Calculated properties

Formula	Space group	System	Theory	Result	lab value
silicon nitride	P6_3/m	P = 20 GPa	GGA-PBEsol	unit-cell edge length a 7.438 angstrom; c lattice constant 2.848 angstrom; ρ 3.414 g/cm³; ⟨dNN⟩ 1.697 angstrom	Si3N4 (P63/m) at ambient pressure: a = 7.602, c = 2.906 Å (150 K, diffraction); Si3N4 (β, P63/m) at ambient pressure: density = 3.1 g/cm³ (ceramic, hot-pressed)
Nb2 Si8 Ta1 Zr1	C222	-	r²SCAN	ρ 6.289 g/cm³; ⟨dNN⟩ 2.569 angstrom; unit-cell edge length a 4.863 angstrom; b-axis lattice constant 8.720 angstrom; c lattice constant 8.501 angstrom; avg. NN distance at the Nb site (14 neighbors) 2.898 angstrom	-
Al2 Cu1 Ru1	Cmme	+2.4% [100] uniaxial strain	r²SCAN	volume 13 Å³/atom	-
A15 Ta3Au	-	-	GGA-PBEsol	ρ 17.62 g/cm³; ⟨dNN⟩ 2.669 angstrom; unit-cell edge length a 5.185 angstrom; avg. NN distance at the Ta site (14 neighbors) 3.013 angstrom	a = 5.22 Å (diffraction)